[PBEsol] Y3CoTe (P21/m): volume per atom = 24.8 A^3/atom
[PET-MAD-S 1.6+D3(BJ) (machine-learned potential)] Sc2CF2 (P-3m1, no. 164): volume per atom = 12.4 A^3/atom
[r2SCAN] TmFe2Si2 (I4/mmm, no. 139) (remark: doubtful): volume per atom = 14.7 A^3/atom
[MACE-MPA-0 (machine-learned potential)] MoCo5 (P-62m, no. 189): volume per atom = 11.4 A^3/atom
[PET-OMAD-S (machine-learned potential)] LaY4GaSe4 (Cm, no. 8): volume per atom = 24.4 A^3/atom
[MACE-MPA-0 (machine-learned potential)] KNaPdAs2 (Cmcm, no. 63): volume per atom = 25.2 A^3/atom
[PBEsol] PdPtSi4 (Fdd2, no. 43): volume per atom = 15.7 A^3/atom
[LDA] SnGeTe2 (R3m, no. 160): volume per atom = 29.6 A^3/atom
[PBEsol] Al2Cu (P21/m, no. 11): volume per atom = 14.2 A^3/atom [measured: Al2Cu (I4/mcm): volume 14.96 Å³/atom (diffraction)]
[PET-OMat-S (machine-learned potential)] FeCoPdNi (P4mm): volume per atom = 12.3 A^3/atom
[PBEsol] Sc3SnS2 (C2/m, no. 12): volume per atom = 19.1 A^3/atom
[MACE-MPA-0 (machine-learned potential)] Ta8Ru (I4/mmm, no. 139): volume per atom = 17.7 A^3/atom
[PBEsol] In4Nb2VPO16 (Imm2, no. 44): volume per atom = 13.8 A^3/atom
[r2SCAN+D3(BJ)] HfZr3S8 (P2/m, no. 10): volume per atom = 22.6 A^3/atom
[HSE06] Pb2SeTe (I41/amd, no. 141): volume per atom = 32.1 A^3/atom
[PET-OMat-S (machine-learned potential)] Zr4N3 (I4/mmm, no. 139): volume per atom = 13.9 A^3/atom